Computed values

triclinic Al2Fe3Si3 [#2] | HSE | calculated largest energy gap near the Fermi level 1.063 eV | calculated energy gap between occupied and unoccupied states 1.063 eV [experiment: band gap = 0.18 eV (polycrystal, Arrhenius plot of resistivity)]
tetragonal SnGa2MgN4 [#121], bismuth replacing tin (BiSn), on 1 of 4 sublattice sites | r²SCAN | calculated largest energy gap near the Fermi level 0.760 eV | calculated energy gap between occupied and unoccupied states 0.000 eV
α-Si3N4 [P31c] | HISS | calculated largest energy gap near the Fermi level 6.946 eV | calculated energy gap between occupied and unoccupied states 6.946 eV [experiment: optical gap = 5.6 eV (powder, diffuse reflectance edge)]
trigonal Zn5MgS5Se [#156], neutral missing zinc atom (VZn) (site 5 of 5), 36-atom supercell | MN15 (remark: doubtful: the moment doesn't fit the electron count, so bands are partly filled on this k-mesh) | calculated largest energy gap near the Fermi level 2.861 eV | calculated energy gap between occupied and unoccupied states 0.000 eV | net spin magnetization integrated over the cell 1 μ_B | largest on-site spin moment 0.430 μ_B
Mg2GeO4 [Imma], Nb substituting for Ge, 1 in 4 | GW (G₀W₀@r²SCAN) | calculated largest energy gap near the Fermi level 2.951 eV | calculated energy gap between occupied and unoccupied states 1.829 eV [experiment: Mg2GeO4 (spinel, Fd-3m): optical gap = 5.1 eV (film, spectroscopic ellipsometry)]
P2WO8 [P-1], S substituting for O (site 4 of 6), 1 in 32 | HSEsol | calculated largest energy gap near the Fermi level 2.984 eV | calculated energy gap between occupied and unoccupied states 2.984 eV
ilmenite-type SnZnO3, vanadium replacing zinc, with 25% vanadium | HSE | calculated largest energy gap near the Fermi level 3.074 eV | calculated energy gap between occupied and unoccupied states 0.000 eV | net spin magnetization integrated over the cell 2.998 μ_B | largest on-site spin moment 2.622 μ_B [experiment: undoped SnZnO3 (R-3): optical gap = 3.7 eV (at an unstated temperature, by optical absorption)]
rhombohedral TiBaO3, platinum replacing titanium (PtTi), on 1 of 9 sublattice sites | r²SCAN50 | calculated largest energy gap near the Fermi level 7.007 eV | calculated energy gap between occupied and unoccupied states 7.007 eV [experiment: TiBaO3 (P4mm): band gap = 3.3 eV (n-type)]
trigonal Cd6S2Se3Te [#157], neutral antisite sulfur on the selenium sublattice (SSe), 36-atom supercell | SCAN+rVV10 | calculated largest energy gap near the Fermi level 1.117 eV | calculated energy gap between occupied and unoccupied states 1.117 eV
GeTe, neutral missing tellurium atom (VTe) in a sheet, 36-atom supercell | sX-LDA | calculated largest energy gap near the Fermi level 0.295 eV | calculated energy gap between occupied and unoccupied states 0.295 eV
monoclinic Cd3SbBr3 [#6], mercury replacing cadmium (HgCd) (site 1 of 3), on 1 of 12 sublattice sites | HSEsol | calculated largest energy gap near the Fermi level 1.408 eV | calculated energy gap between occupied and unoccupied states 1.408 eV
monoclinic GeCu2O4 [#15] | GW (G₀W₀@r²SCAN) | calculated largest energy gap near the Fermi level 3.046 eV | calculated energy gap between occupied and unoccupied states 3.046 eV
triclinic ZnCu2SiSSe3 [#1], neutral missing selenium atom (VSe) (site 1 of 2), 40-atom supercell | evGW0@r²SCAN (remark: doubtful) | calculated largest energy gap near the Fermi level 0.960 eV
trigonal SnSb4Se7 [#164], lithium replacing tin (LiSn), on 1 of 4 sublattice sites | HSE | calculated largest energy gap near the Fermi level 0.305 eV | calculated energy gap between occupied and unoccupied states 0.000 eV
triclinic Zn5HgS4Se2 [#1], neutral antisite mercury on the sulfur sublattice (HgS) (site 1 of 4), 24-atom supercell | LAK | calculated largest energy gap near the Fermi level 0.849 eV | calculated energy gap between occupied and unoccupied states 0.125 eV
orthorhombic Zn2MgTe3 [#36] | RS-DDH | calculated largest energy gap near the Fermi level 2.404 eV | calculated energy gap between occupied and unoccupied states 2.404 eV